## monoclinic ScBiO₃ (space group Cc), (100)-plane biaxial strain: -1.5%
PET-OMat-S (machine-learned potential) results
volume: 13.8 Å³ per atom
measured: unstrained ScBiO3 (C2): volume 13.73 Å³/atom (diffraction)

## tetragonal TaMoVCrC₂ (space group P4mm), under uniaxial strain of +1% in the [110] direction
MS2 results
N(E) within ~0.2 eV of E_F: 0.506 states/eV per atom

## monoclinic Zn₆Te₅Se (space group Cm)
r²SCAN results
volume: 27.6 Å³ per atom

## tetragonal TaPt₃ (space group P4/mmm)
EAM (force field) results
remark: doubtful: it relaxed to a cell whose proportions differ from the given one's by over 8%
polycrystalline shear modulus in the Voigt-Reuss-Hill approximation: 29.03 GPa
Young's modulus (Voigt–Reuss–Hill average): 83.11 GPa
elastic tensor component C11: 349.8 GPa
elastic tensor component C12: 149.0 GPa
elastic tensor component C13: 188.4 GPa
elastic tensor component C33: 189.4 GPa

## tetragonal Ba₂HfZrO₆ (space group P4/mmm), (001)-plane biaxial strain: -2.4%
mBJ results
computed electronic band gap: 4.49 eV

## monoclinic LiVS₃ (space group Cm)
GGA-PBEsol results
computed direct band gap: 1.088 eV

## HfTa2VC2 (space group Pm)
rev-vdW-DF2 results
remark: doubtful: it includes the strain energy of another functional's geometry
ΔH_f: -0.56 eV atom⁻¹

## hexagonal W₂MoS₄Se₂ (space group P6̄m2)
rVV10 results
ΔH_f: -0.78 eV atom⁻¹

## TiGeO4 (space group P-421m)
GGA-PBEsol results
ΔH_f: -2.39 eV atom⁻¹

## BaBO3 (space group P1), at 3 GPa
OFR2 results
volume: 14.1 Å³ per atom

## tetragonal Y₂AuO₂ (space group I4/mmm)
GGA-PBEsol results
N(E) within ~0.2 eV of E_F: 0.187 states/eV per atom
polycrystalline shear modulus in the Voigt-Reuss-Hill approximation: 35.01 GPa
Young's modulus (Voigt–Reuss–Hill average): 93.41 GPa
elastic tensor component C11: 161.5 GPa
elastic tensor component C12: 84.33 GPa
elastic tensor component C13: 53.32 GPa

## monoclinic ZnN₆ (space group C2), under uniaxial strain of +3% in the [100] direction
GGA-PBEsol results
total energy per atom referenced to zero strain: 0.829 meV atom⁻¹
stress along the uniaxial loading direction (positive for tension): 0.655 GPa